Calculated properties

Formula & Space group & System & Functional & Remark & Result & lab value \\
\hline
SnPbTe2 & P4/mmm, no. 123 & - & r²SCAN+rVV10 & - & E_form -0.38 eV atom⁻¹ & - \\
Cs2Pt3Se4 & Fmmm & - & r²SCAN+rVV10 & - & V/N 28.5 Å³ per atom & - \\
Zr7PbO16 & P1, no. 1 & - & r2SCAN meta-GGA & - & V/N 11.6 Å³ per atom & - \\
orthorhombic praseodymium gallate & - & - & r2SCAN meta-GGA & - & shear modulus of elasticity 90 GPa; Young's modulus of elasticity 231 GPa & - \\
Ga2GeS & I-42d, no. 122 & - & derived from HSE06, and from the study of doping limits (r²SCAN, against HSE06's band edges) & - & energy difference between the n-type and p-type doping limits 1.07 eV & - \\
Cu2Ga2Te3Se & C2 & - & DD-r²SCANH with spin-orbit coupling & - & calculated bandgap 1.08 eV & - \\
YIn3N4 & Cm & - & r2SCAN meta-GGA & - & bulk modulus B_0 131 GPa & - \\
Ti5Al2Sn & I4/mmm & - & r2SCAN meta-GGA & - & bulk modulus B_0 116 GPa & - \\
FeLi2I4 & Pnma, no. 62 & - & r²SCAN+rVV10 & - & net magnetization 0.00 Bohr magnetons per atom & - \\
RhTa11N12 & C2 & - & r2SCAN meta-GGA & - & E_form -1.17 eV atom⁻¹ & - \\
γ-tellurium dioxide & - & interstitial lithium & the study of a defect (r²SCAN, against HSE06's band edges, with one trapped carrier's self-interaction removed) & - & energy of formation of the defect with the Fermi energy at the gap centre, in the growth limit that favours it 0.81 eV; midgap interstitial formation energy E_form relative to the elemental phase -2.15 eV & - \\
W2Mo3Si3 & Ibam & (301) surface & r2SCAN meta-GGA & - & surface energy per unit area 2.68 J m-2 & - \\
RbV3O8 & P21/m & - & r2SCAN meta-GGA & - & ρ 3.66 g/cm³; decomposition energy ΔE_d (compound minus competing phases) -9 meV/atom; atomization energy per atom 5.65 eV atom⁻¹ & - \\
Au5Co4 & I4/mmm, no. 139 & - & r2SCAN meta-GGA & - & shear modulus of elasticity 40 GPa; Young's modulus of elasticity 110 GPa & - \\
arsenic triacetate & R3c, no. 161 & - & r²SCAN+rVV10 & - & net magnetization 0.00 Bohr magnetons per atom & - \\
As2O5 & P212121 & - & r2SCAN meta-GGA & - & E_form -1.19 eV atom⁻¹ & formation enthalpy -924.9 kJ/mol \\
Ba2CoO4 & P21/c & (001) surface & the study of adsorption in HSE06 (starting from r²SCAN's structures) & - & HSE06 adsorption energy of NH3 -0.60 eV & - \\
Cr4Al3ScMg4S16 & P2/m, no. 10 & (10-2) facet & r2SCAN meta-GGA & - & surface energy per unit area 1.05 J m-2 & - \\
α-manganese orthogermanate & - & - & r2SCAN meta-GGA & - & highest magnetic moment on any atom 4.21 μB; magnetisation μ_0M 0.00 T; energy change from FM to the most stable non-FM ordering -37 meV per magnetic atom & - \\
WSeS & P-3m1 & - & G0W0 with spin-orbit coupling & - & calculated bandgap 1.33 eV & WSeS (P3m1): optical gap 1.9 eV (film, 1 layer, 0 K, photoluminescence) \\
V8BaO21 & P-1, no. 2 & titanium at the vanadium position & r²SCAN, against HSE06's band edges & - & donor ionization energy 1.16 eV; acceptor ionization energy ΔE_A from the valence band edge 1.26 eV; depth ΔE of the deepest defect level from the closer of E_c and E_v 1.16 eV; photon energy ħω_max at the maximum of the defect emission band 0.65 eV; classical carrier capture barrier ΔE_b 0.11 eV & - \\
LuGa7Al8As8P8 & P1 & - & r²SCANh & - & calculated bandgap 2.28 eV & - \\
monazite-type samarium orthophosphate & - & - & r2SCAN meta-GGA & 4f moments left out & net magnetization 0.00 Bohr magnetons per atom & - \\
AgB26N27 & Cm, no. 8 & - & r²SCAN+rVV10 & - & bulk modulus B_0 128 GPa & - \\